compound & symmetry & system & method & remark & result & observed \\
\hline
SrCaCu2O4 & #123 & -0.5% biaxial strain in the (001) plane & PBEsol & doubtful & strain normal to the (001) plane 0.262 % & - \\
Au2InSn2Sb & #115 & - & MACE-MPA-0 (machine-learned potential) & - & shear modulus (Hill average) 7.49 GPa; Young's modulus (Hill average) 21.63 GPa; elastic constant C11 77.94 GPa; elastic constant C12 63.89 GPa; elastic constant C13 51.30 GPa; elastic constant C33 91.75 GPa & - \\
ordered InSb0.25As0.75 & #215 & +3% biaxial strain in the (001) plane, other dimensions held & PBEsol & - & lowest optical phonon at the zone centre (negative if imaginary) 49.68 cm⁻¹ & - \\
Al6Sb5As & #6 & -3% uniaxial strain along [100] & LDA & - & hole mass (harmonic mean over directions) 0.181 m_e & - \\
ScCu3In2O6 & #12 & +1.2% biaxial strain in the (001) plane & PBEsol & - & lattice constant a 17.27 Å; lattice constant b 3.314 Å; lattice constant c 5.996 Å; density 5.722 g/cm³; mean distance to the nearest neighbour 1.906 Å; shortest distance from Cu to its first shell of neighbours 1.815 Å & - \\
yttrium(III) fluoride & #164 & at 12 GPa & TPSS & - & calculated band gap 8.2 eV & - \\
BiSb & P63mc & - & rSCAN & - & volume 42 Å³/atom & - \\
Y3AlO6 & #146 & - & PBE & - & mean electron mass 0.52 m_e & - \\
Mg2GeSiO6 & #9 & +3.6% uniaxial strain along [010] & r2SCAN & - & longest distance from Si to its first shell of neighbours 1.656 Å; mean transverse strain -0.921 % & - \\
ordered PbS0.5Se0.5 & #166 & - & PBEsol & doubtful: the gap is so narrow that the bands may be crossed or inverted & calculated band gap 0.1 eV & PbS0.5Se0.5 (alloy, Fm-3m): band gap = 0.33 eV (300 K) \\
TaMoN2 & #164 & - & PBE & - & lattice constant a 2.896 Å; lattice constant c 5.789 Å; density 12.05 g/cm³; mean distance to the nearest neighbour 2.208 Å & - \\
NaCl-type vanadium monohydride & - & - & r2SCAN & - & density of states within about 0.2 eV of the Fermi level 0.766 states/eV per atom; mean Fermi velocity 2.866 10⁵ m/s & - \\